Computed values

compound & symmetry & case & theory & remark & result & observed \\
\hline
TiTa2NbN4 & P2/m & on the lattice of ZrTa2NbN4 & r2SCAN+rVV10 & - & DOS near E_F (about ±0.2 eV) 0.457 states/eV per atom & - \\
PbSnO3 & P4mm, tetragonal & - & DFT (PBEsol) & - & mean atomic volume 14 Å³ per atom & PbSnO3 (Fd-3m): volume 15.39 Å³/atom (diffraction) \\
TiAu2 & I4/mmm, tetragonal & +1.6% biaxial strain in the (001) plane & r2SCAN meta-GGA & without LO-TO splitting & highest phonon wavenumber at q = 0 (without LO–TO splitting) 222 cm⁻¹ & - \\
Li4TaBiV2O12 & R3, rhombohedral & +1.6% biaxial strain in the (0001) plane & r2SCANh & - & theoretical E_gap 2.5 eV & - \\
CaCd2P2 & P-3m1 & at 3 GPa & r2SCAN meta-GGA & - & hole effective mass m_h* harmonically averaged over directions 0.215 m0 & - \\
Zn3V2O8 & Cmce & +0.8% biaxial strain in the (100) plane & DFT (PBE) & doubtful & effective mass of electrons 3.43 m0 & - \\
PdCoNi2 & F-43m & - & DFT (PBE) & - & length of lattice vector a 5.819 Å; D_calc 9.531 g cm⁻³; average nearest-neighbor distance 2.520 Å & - \\
gamma-La & - & - & SCAN & - & DOS near E_F (about ±0.2 eV) 2.714 states/eV per atom; mean Fermi speed 2.998 10⁵ m/s & - \\